First-principles data

PET-OMat-S (machine-learned potential) predicts that NiAuO2 [P-4m2, #115] (+2.4% uniaxial strain along [110]) has a strain-induced change in total energy of 0.407 meV per atom and a tension-positive uniaxial stress of 0.405 GPa. GGA-PBE gives GaScO3 [R3c, #161] an atomic volume of 11.0 Å3/atom. revTPSS predicts that Ni3PdCo2 [P3m1, #156] (-4.5% biaxial strain in the (0001) plane) has an electronic DOS in a window of about ±0.2 eV centered on the Fermi energy of 1.041 states/eV per atom, a DOS spin polarization near E_F of -69.77 % and a largest atomic spin magnetic moment of 1.746 Bohr magnetons. r²SCAN predicts that PtFe [I41/amd] has an electronic DOS in a window of about ±0.2 eV centered on the Fermi energy of 0.673 states/eV per atom, a mean carrier speed at the Fermi energy of 3.700 10⁵ m/s, a DOS spin polarization near E_F of -59.83 % and a largest atomic spin magnetic moment of 3.172 Bohr magnetons. As measured, PtFe (CuAuI type, P4/mmm) has an ordered moment of 2.8 μB (for Fe, 300 K, ordered, moment parallel to c, neutron diffraction). PET-OMAD-S (machine-learned potential) gives a 2D form of NbSSe (+1.5% biaxial strain in its plane) (remark: without LO-TO splitting) a maximum zone-center phonon frequency (no LO-TO splitting) of 343 1/cm. WC gives Sn2Ni3PdSi2 [Pm, #6] (-1.5% biaxial strain in the (001) plane) an atomic volume of 15.2 Å3/atom. GGA-PBEsol predicts that CaBaSb4 [Pm, #6] (-2% biaxial strain in the (100) plane) has a first-shell Sb bond distance (max.) of 3.577 Å and a strain along the (100) plane normal of 2.050 %. r2SCAN+rVV10 gives TiMoTe4 [P-6m2] (+3% biaxial strain in the (0001) plane) an electronic DOS in a window of about ±0.2 eV centered on the Fermi energy of 0.264 states/eV per atom. DFT-LDA predicts that ZrMoC2 [R-3m] (-1.2% uniaxial strain along [0001]) has an electronic DOS in a window of about ±0.2 eV centered on the Fermi energy of 0.324 states/eV per atom, a mean carrier speed at the Fermi energy of 5.019 10⁵ m/s, a strain-induced change in total energy of 2.247 meV per atom and a tension-positive uniaxial stress of -5.543 GPa. GGA-PBE predicts that KLaCr2O6 [P4/mmm] (at 2 GPa) has a lattice parameter a of 3.868 Å, a c-axis length of 7.538 Å, a theoretical density of 5.566 g/cc, an average nearest-neighbor distance of 2.052 Å, a smallest first-neighbour distance of oxygen of 1.818 Å and a first-shell O bond distance (max.) of 1.951 Å. GGA-PBE gives CrTiCN [Pmmm] (-1.2% biaxial strain in the (001) plane) a lattice parameter a of 2.940 Å, a unit cell dimension b of 2.996 Å, a c-axis length of 4.196 Å, a theoretical density of 5.656 g/cc, an average nearest-neighbor distance of 2.098 Å and a smallest first-neighbour distance of carbon of 2.098 Å. PBE+U gives MnWO4 (manganese tungstate) [P2/c, #13] (spins alternating (100) planes) an atomic volume of 12.0 Å3/atom. As measured, MnWO4 (P2/c) has a volume of 11.53 Å³/atom (diffraction). PBE+D3(BJ) gives a 2D form of SnCd2Br6 a calculated band gap E_g of 2.67 eV. GGA-PBE predicts that YLuO3 [R-3c] (remark: without LO-TO splitting) has a maximum zone-center phonon frequency (no LO-TO splitting) of 635 1/cm. r²SCAN predicts that RuV2WO10 [Pmn21] (+3% biaxial strain in the (001) plane, other dimensions held) (remark: doubtful) has a strain-induced change in total energy of 18.12 meV per atom. AM05 predicts that AlB6N4P3 [Cm] has a formation enthalpy of -0.62 eV per atom. GGA-PBEsol predicts that AlGa2As3 [P3m1, #156] (-1% uniaxial strain along [11-20]) has a mean lateral strain ε_lat of 0.247 %. rev-vdW-DF2 gives SbB3N4 [Pmm2, #25] (at 1.5 GPa) an atomic volume of 10.0 Å3/atom. GGA-PBE predicts that BN [F-43m] (-2.4% uniaxial strain along [110]) (remark: without LO-TO splitting) has a maximum zone-center phonon frequency (no LO-TO splitting) of 1085 1/cm. Measurements on unstrained BN (zinc blende (cubic), F-43m) find a highest zone-centre phonon of 1056 cm⁻¹ (Raman scattering). GGA-PBE predicts that a 2D form of TaTe2 (tantalum ditelluride) has a lowest zone-center optical phonon frequency (negative if imaginary) of 104.8 1/cm. GGA-PBE predicts that VTi2ZrN4 [P2/m] has a magnetic moment per atom of 0.11 μB per atom. GGA-PBEsol gives CaMg5SnGeO2 [Amm2] a lowest zone-center optical phonon frequency (negative if imaginary) of 69.22 1/cm. GGA-PBE predicts that rock salt lead selenide [Fm-3m, #225] (-1% biaxial strain in the (111) plane) (remark: doubtful: the gap is so narrow that the bands may be inverted) has an effective mass of electrons of 0.13 mₑ. Experimentally, unstrained PbSe (Fm-3m) has an electron mass of 0.3 m_e (average weighted mass). GGA-PBEsol gives YLiO2 [I41/amd, #141] (on the lattice of LiInO2) a calculated band gap E_g of 4.02 eV.